First-principles data

With rev-vdW-DF2, we obtain for a free-standing 2D crystal of Cu2 S4 W1 (+4% biaxial strain in its plane) a calculated VBM–CBM gap of 1.51 eV.
With GW (G0W0@PBE), we obtain for 4H-SiC a calculated VBM–CBM gap of 3.12 eV. In experiments on it, the band gap is 3.1 eV (4H, 298 K).
Calculations on Mo2RuCo (P4/mmm) (on the lattice of Ta2RuCo) with PBEsol yield a calculated VBM–CBM gap of 0.00 eV.
With HSE06@PBE, we obtain for Zn3SSe2 (Imm2) a calculated VBM–CBM gap of 2.36 eV.
Calculations on cubic As1 Ho1 (Fm-3m) with MS2 (remark: doubtful: the cell isn't fully relaxed) yield a calculated VBM–CBM gap of 0.00 eV.
With HSE06@PBE, we obtain for monoclinic O5 Pb2 S1 (C2/m) (+1% biaxial strain in the (001) plane) a calculated VBM–CBM gap of 4.29 eV.
Calculations on orthorhombic Hf1 O6 Si1 Sn1 (P222₁) (P2221 order with 100% unlike pairs) with HSE06@PBE yield a calculated VBM–CBM gap of 5.08 eV.
Calculations on rhombohedral ordered In₀.₇₅Al₀.₂₅N (R3m) (-1% biaxial strain in the (10-10) plane) with r²SCAN+D3(BJ) yield a calculated VBM–CBM gap of 0.48 eV.
Calculations on α-MnS (Fm-3m) (at 3 GPa) with HSEsol (remark: not the ground state) yield a calculated VBM–CBM gap of 0.00 eV.
Calculations on vacancy-ordered double perovskite Cs2PtCl6 (Fm-3m) with r²SCAN yield a calculated VBM–CBM gap of 2.30 eV. In experiments on it, the optical gap is 2.16 eV (powder).
With WC, we obtain for monoclinic Ge2 Hf1 N8 Si3 (C2) a calculated VBM–CBM gap of 1.88 eV.
With rSCAN, we obtain for trigonal C1 Ge1 O1 Sn1 (P3m1) a calculated VBM–CBM gap of 0.00 eV.
Calculations on trigonal Al1 As1 In1 Sb1 (P3m1) (+1.5% biaxial strain in the (10-10) plane, other dimensions held) with HSE06 (remark: doubtful: the step to a band edge, which was taken from another method's bands, may not hold here) yield a calculated VBM–CBM gap of 0.45 eV.
With PBE, we obtain for GeSi2N4 (Pm) (-3% uniaxial strain along [001]) a calculated VBM–CBM gap of 3.39 eV.
With GW (G0W0@PBEsol), we obtain for monoclinic Ge4 S2 Se1 Te1 (Pm) (+3% biaxial strain in the (001) plane, other dimensions held) a calculated VBM–CBM gap of 1.09 eV.
With r²SCAN, we obtain for trigonal ordered Mg₀.₅Cd₀.₅S (P3m1) (+3% uniaxial strain along [11-20]) a calculated VBM–CBM gap of 2.34 eV.